DFT results

DFT (PBEsol) predicts that rhombohedral ZnZrO3 (R3c, rhombohedral) has a unit-cell parameter a of 5.293 Å and a c-axis lattice parameter of 14.36 Å. r2SCAN meta-GGA gives alpha-Na2IrO3 a density of electronic states g(E) within roughly 0.4 eV on either side of the Fermi level of 0.354 states/eV per atom, a spin polarization ratio near the Fermi energy of -67.45 % and a highest spin magnetic moment among all atomic sites of 0.613 μB. In the lab, Na2IrO3 (C2/m) shows an ordered moment of 0.22 μB (for Ir, zigzag order, neutron diffraction). r2SCAN meta-GGA gives hexagonal YAuGe (11-20) (P6_3mc, hexagonal) (6.7 Å thick) (remark: doubtful: it includes the strain energy of another functional's geometry) a surface energy σ of 1.42 J/m2. r2SCAN meta-GGA predicts that rhombohedral InGaMgO4 (11-20) (R3m, rhombohedral) (8.4 Å thick) has a surface energy σ of 1.36 J/m2. DFT (PBE) gives B27 TiSi (100) (16.3 Å thick) a work function Φ of 2.94 eV. MACE-MPA-0 (machine-learned potential) predicts that tetragonal TaNbW3 (I4mm, tetragonal) has a lowest optical phonon frequency at Γ (imaginary shown as negative) of 92.61 cm-1. DFT (PBE) predicts that trigonal Si2CGe (11-20) (P3m1, trigonal) (3.5 Å thick) has an ionization potential of 4.82 eV. rev-vdW-DF2 gives Sb replacing Ge (SbGe) (site 1 of 2) in monoclinic Ge3Si3N8 (C2, monoclinic) (site fraction 1/6) (remark: doubtful) a total magnetic moment per cell of 0.110 μB and a highest spin magnetic moment among all atomic sites of 0.021 μB. HSE06 hybrid DFT predicts that CuPN2 (I-42d) has a calculated band gap Eg of 3.33 eV. DFT (PBE) predicts that Ta replacing Mo (TaMo) in hexagonal MoSiC2 (P6_3mc, hexagonal) (Ta doping level: 25%) has a unit-cell parameter a of 3.137 Å, a c-axis lattice parameter of 11.17 Å, an average distance from the dopant site to its 4 nearest neighbors of 2.076 Å and a relative change in volume per atom of 1.442 %. r2SCAN meta-GGA predicts that Tl replacing Pb (TlPb) in a sheet of PbI2 (site fraction 1/12) has an ionization potential of 6.08 eV. r2SCAN meta-GGA gives D019 Mg3Cd (remark: doubtful: it includes the strain energy of another functional's geometry) a heat of formation of -0.08 eV per atom. When Mg3Cd (P63/mmc) is measured, the formation enthalpy is -22.6 kJ/mol for Mg3Cd (DO19). DFT (PBEsol) gives rock salt YS a calculated band gap Eg of 0.00 eV. In experiments on it, the band gap is 0 eV (a metal, no gap). DFT (PBEsol) predicts that monoclinic Ba2BiTaO6 (010) (9.0 Å thick) has a surface energy σ of 0.92 J/m2. PBE+D3(BJ) gives a freestanding sheet of monoclinic MoSSe (Cm, monoclinic) (layer count 1) a heat of formation of -0.75 eV per atom. GFN1-xTB (tight binding) gives monoclinic In4N3As (Cm, monoclinic) a volume of 19.4 Å3/atom. PET-OMAD-S (machine-learned potential) predicts that monoclinic W2Mo5 (001) (C2/m, monoclinic) (10.5 Å thick) has a surface energy σ of 3.38 J/m2. DFT (PBEsol) predicts that hexagonal Na2LiSbO4 (11-20) (P-6m2, hexagonal) (5.4 Å thick) has a surface energy σ of 0.37 J/m2. DFT-LDA gives a freestanding sheet of graphite (C) (P6_3/mmc, hexagonal) (layer count 3) (remark: doubtful: differences from other cells or methods may come from unequal k-meshes, smearings or other settings) an energy of cleavage of 0.17 J/m2. DFT (PBEsol) gives a neutral vacant Si site (VSi) (site 1 of 4) in rhombohedral SnSi4Ge5 (R3m, rhombohedral) (supercell size: 30 atoms) a density of electronic states g(E) within roughly 0.4 eV on either side of the Fermi level of 0.206 states/eV per atom. DFT (PBEsol) predicts that the neutral Li interstitial (Li(i)) in monoclinic AgP2 (P2_1/c, monoclinic) (supercell size: 24 atoms) has a calculated widest DOS gap near the Fermi level EF of 0.568 eV and a calculated highest occupied to lowest unoccupied eigenvalue gap of 0.000 eV. PBE+D3(BJ) gives a freestanding sheet of rhombohedral In2TeSe (R3m, rhombohedral) (layer count 1) (remark: doubtful) an electron affinity χ of 4.12 eV. DFT (PBEsol) gives monoclinic ScIn3Al2N6 (Cm, monoclinic) a unit-cell parameter a of 12.39 Å, a b lattice parameter of 3.368 Å, a c-axis lattice parameter of 8.015 Å, a mass per unit volume of 5.404 g/cm³, a ⟨dNN⟩ of 1.984 Å and a conventional-cell β of 104.3 °. DFT-LDA predicts that hcp Fe (P6_3/mmc, hexagonal) has a volume of 9.5 Å3/atom. Experimentally, Fe (Im-3m) has a volume of 11.78 Å³/atom (diffraction).